hexagonal Na3P (P63/mmc), (0001) in-plane biaxial strain of -1% / PBEsol / E(ε) − E(0): 1.702 meV per atom / average in-plane stress (tensile positive): -0.767 GPa
RhCuAl2 (Fm-3m) / WC / average DOS within approximately ±0.2 eV of the Fermi level: 0.350 states/eV per atom / mean Fermi speed: 8.539 10⁵ m/s
L12 In3Sc / r2SCAN+rVV10 (remark: doubtful) / mean Fermi speed: 6.056 10⁵ m/s
gray antimony (Sb) / PBEsol / V/N: 29.8 Å3/atom; vs measured: volume 30.21 Å³/atom (299 K, diffraction)
ZnAuAs (F-43m) / PET-OMat-S (machine-learned potential) / V/N: 20.1 Å3/atom
Be2MgN2 (P-3m1), ε_[0001] = +0.5%, uniaxial / PBEsol / avg. transverse strain εT: -0.066 %
TaZrC2 (P4/mmm) / r2SCAN / direction-averaged ρλ: 10.02 10⁻¹⁶ Ω m² / ρ0λ within the basal plane: 10.36 10⁻¹⁶ Ω m² / ρ0 × λ (∥ c): 9.398 10⁻¹⁶ Ω m² / Poisson's ratio (Hill): 0.201 / longitudinal sound velocity vl (polycrystalline): 7.412 km/s / S-wave velocity of the polycrystalline material: 4.532 km/s
SrZn2Sb2 (P-3m1), +3% biaxial strain in the (0001) plane / r2SCAN / cell parameter a: 4.642 Å / lattice constant c: 7.576 Å / calculated density: 5.424 g/cm³ / nearest-neighbor distance averaged over all atoms: 2.889 Å / min. Sr–1NN distance: 3.380 Å / longest Sr–neighbour distance in the first coordination sphere: 3.380 Å; vs measured: unstrained SrZn2Sb2 (P-3m1): a = 4.503, c = 7.721 Å (polycrystal)
rhombohedral YOF, P = 5 GPa / PBE / V/N: 13.0 Å3/atom; vs measured: YOF (R-3m) at ambient pressure: volume 13.10 Å³/atom (diffraction)
zinc-blende AlP (F-43m), +1.2% shear strain between [110] and [001] / r2SCAN / calculated minimum direct band gap: 3.876 eV; vs measured: unstrained AlP (F-43m): smallest direct gap 3.62 eV
rock-salt SrS (Fm-3m) / PBEsol / compression modulus: 53 GPa; vs measured: bulk modulus 58 GPa
ordered RbO3I0.5Br0.5 (R3m) / PBEsol / S-wave velocity of the polycrystalline material: 1.866 km/s / Debye temperature from elastic constants: 235.2 K
WSiC2 (P63mc) / PBEsol / lowest Γ-point phonon frequency excluding acoustic modes (imaginary reported as negative): 57.65 cm⁻¹
Ru2La (P6/mmm) / MACE-MPA-0 (machine-learned potential) / V/N: 22.4 Å3/atom; vs measured: Ru2La (Fd-3m): volume 19.49 Å³/atom (diffraction)
TiW7 (P-4m2) / PBEsol / V/N: 15.9 Å3/atom
ordered AlSb0.25P0.75 (P-43m) / PBE / compression modulus: 72 GPa